Simulation summary

We ran LMBJ on MgZn2WO6 [R3] and found that its hole mass (harmonic mean over directions) is 2.342 m_e.
We ran OFR2 on CaNb$_2$Ru$_3$ [No. 123] and found that its theoretical band gap is 0.0 eV.
We ran vdW-DF3-opt2 on GeSiC [No. 44] and found that its density of states within about 0.2 eV of the Fermi level is 0.064 states/eV per atom.
We ran PET-OMAD-S+D3(BJ) (machine-learned potential) on AlGaN$_2$ [No. 129] (4/4 superlattice) and found that its mean lattice thermal conductivity at 300 K is 16.30 W/(m K), its lattice thermal conductivity across the c axis at 300 K is 17.21 W/(m K), its lattice thermal conductivity along the c axis at 300 K is 14.47 W/(m K) and its mean lattice thermal conductivity at 300 K with a single isotope of each element is 16.39 W/(m K).
When CaMg$_2$NBi [No. 123] is calculated with PBEsol (remark: doubtful: the cell and its end members may not have kept one structure), the energy of mixing from Ca3NBi and Mg3NBi in the Pm-3m structure is 9.514 meV/atom.
When Be$_4$Se$_3$O [No. 215] (uniaxial strain ε = -2% along [110]) is calculated with r²SCAN, the density is 4.301 g/cm³, the mean distance to the nearest neighbour is 1.933 Å, the shortest distance from Se to its first shell of neighbours is 2.193 Å, the longest distance from Se to its first shell of neighbours is 2.216 Å and the mean transverse strain is 0.395 %.
When SrLuAuSTe$_2$ [No. 63] is calculated with PBEsol, the transverse speed of sound in a polycrystal is 1.839 km/s and the elastic Debye temperature is 206.4 K.
We ran PET-OMAD-S+D3(BJ) (machine-learned potential) on Ga3AlPAs3 [Amm2] (+1.5% biaxial strain in the (001) plane, other dimensions held) and found that its energy relative to the unstrained cell is 4.780 meV/atom and its mean in-plane stress, positive in tension is 2.295 GPa.
We ran PBEsol on SrCu2Te2 [I4/mmm] (+2.4% uniaxial strain along [100]) and found that its lowest optical phonon at the zone centre (negative if imaginary) is 22.38 cm⁻¹.
We ran PET-OMat-S (machine-learned potential) on Sr$_4$SeTe$_3$ [No. 65] and found that its shear modulus (Hill average) is 21.33 GPa, its Young's modulus (Hill average) is 52.90 GPa, its Poisson's ratio (Hill average) is 0.240, its longitudinal speed of sound in a polycrystal is 3.664 km/s, its transverse speed of sound in a polycrystal is 2.144 km/s and its elastic Debye temperature is 213.7 K.
When HfMoB2 [Amm2] is calculated with PBEsol, the formation energy is -0.8 eV per atom.
When anatase (titanium(IV) oxide) (under uniaxial strain of +1.5% in the [110] direction, other dimensions fixed) is calculated with DD-RSH-CAM, the theoretical band gap is 4.4 eV. Measurements on unstrained TiO2 (anatase, I41/amd) find a band gap of 3.23 eV.
We ran bond-order (force field) on wurtzite zinc telluride [No. 186] ((10$\bar{1}$0) plane strained biaxially by -0.75%) and found that its volume is 27 Å³ per atom. Measurements on unstrained ZnTe (P63mc) find a volume of 27.59 Å³/atom (diffraction).
We ran LDA on Al$_2$CO (aluminium monoxycarbide) [No. 115] and found that its electron effective mass is 0.26 electron masses.
We ran HSE06+D3(BJ) on Te2O2SeS [Pm] and found that its highest zone-centre vibration of the computed cell is 648.2 cm⁻¹.
When ZrIrAuIn [No. 216] is calculated with LDA, the density of states within about 0.2 eV of the Fermi level is 0.637 states/eV per atom and the mean Fermi velocity is 4.721 10⁵ m/s.
When SrScGa [No. 129] is calculated with PET-MAD-S 1.6 (machine-learned potential), the highest zone-centre vibration of the computed cell is 258.6 cm⁻¹.
We ran rMS-RPBEl on Al$_5$As$_2$Sb$_3$ [No. 160] and found that its theoretical band gap is 0.8 eV.
When Zn$_2$SSe [No. 115] ((001) plane strained biaxially by +0.8%) is calculated with PET-OMAD-S (machine-learned potential), the volume is 21 Å³ per atom.
When MgLaNi$_2$P$_2$ [No. 164] ((11$\bar{2}$0) plane strained biaxially by -1.5%, remaining dimensions unchanged) is calculated with LAK, the theoretical band gap is 0.0 eV.
We ran PET-MAD-S 1.6 (machine-learned potential) on ZnSiN$_2$ (zinc silicon nitride) [No. 166] (uniaxial strain ε = +2.4% along [0001]) and found that its volume is 9 Å³ per atom.
We ran HSE06 on KCu$_2$SbSe$_4$ [No. 121] and found that its lowest optical phonon at the zone centre (negative if imaginary) is 27.69 cm⁻¹.
When Sn$_2$CSi [No. 5] is calculated with rev-vdW-DF2, the formation energy is 0.5 eV per atom.
We ran r²SCAN on VCoGe [F-43m] (remark: without LO-TO splitting) and found that its highest zone-center phonon is 302 cm⁻¹.
We ran r²SCAN on KIrSe$_2$ [No. 164] and found that its volume is 23 Å³ per atom.
We ran r²SCAN on KInC$_2$O$_6$ [No. 148] ((0001) plane strained biaxially by +1.6%) and found that its strain normal to the (0001) plane is -2.394 %.
When Cs$_2$TlCl$_5$ [No. 107] is calculated with HSE06 (remark: doubtful: it includes the strain energy of another functional's geometry), the formation energy is -1.5 eV per atom.
When BaAl$_2$S$_4$ (barium aluminum sulfide) [No. 97] is calculated with LDA, the electron effective mass is 0.58 electron masses.
We ran PBEsol on ZnCd$_4$SSe$_4$ [No. 44] and found that its formation energy is -0.6 eV per atom.
We ran MACE-MPA-0 (machine-learned potential) on PtAu2Cu9 [P-3m1] and found that its lowest optical phonon at the zone centre (negative if imaginary) is 63.45 cm⁻¹.
We ran vdW-DF3-opt1 on BaSiF$_6$ (barium silicofluoride) [No. 148] and found that its formation energy is -3.6 eV per atom. As measured, BaSiF6 (R-3m) has a formation enthalpy of -2894 kJ/mol, or -3.749 eV/atom (298 K).
We ran MACE-MPA-0 (machine-learned potential) on Nb$_8$AsP$_7$ [No. 35] ((010) plane strained biaxially by +0.8%) and found that its energy relative to the unstrained cell is 2.071 meV/atom and its mean in-plane stress, positive in tension is 2.608 GPa.